{"formula": "CdHf6N4", "sg": "Cmcm", "xc": "hybrid DFT (HSE06)", "computed Eg [eV]": 0.0}
{"formula": "Hf2NbC3", "sg": "Pnma", "xc": "DFT (r2SCAN)", "computed Eg [eV]": 0.0}
{"formula": "NaBa7Ta16O48", "sg": "P-31m", "xc": "r2SCANh", "computed Eg [eV]": 0.0}
{"formula": "zinc-blende InSb", "sg": "F-43m", "observed": "band gap = 0.17 eV (zincblende, 300 K)", "xc": "hybrid DFT (HSE06)", "computed Eg [eV]": 0.3}
{"formula": "CsPrZnTe3", "sg": "Cmcm", "observed": "band gap = 2.12 eV (orthorhombic, approximate)", "xc": "hybrid DFT (HSE06)", "remark": "4f levels left out", "computed Eg [eV]": 2.1}
{"formula": "BaAc8Ir4", "sg": "C2/m", "xc": "DFT (r2SCAN)", "computed Eg [eV]": 0.0}
{"formula": "clinopyroxene magnesium metagermanate", "observed": "MgGeO3 (Pbca): optical gap = 5.68 eV (polycrystal, 295 K, diffuse reflectance)", "xc": "hybrid DFT (HSE06)", "computed Eg [eV]": 4.5}
{"formula": "DyBiTe3", "sg": "R3m", "xc": "hybrid DFT (HSE06)", "remark": "4f levels left out", "computed Eg [eV]": 1.4}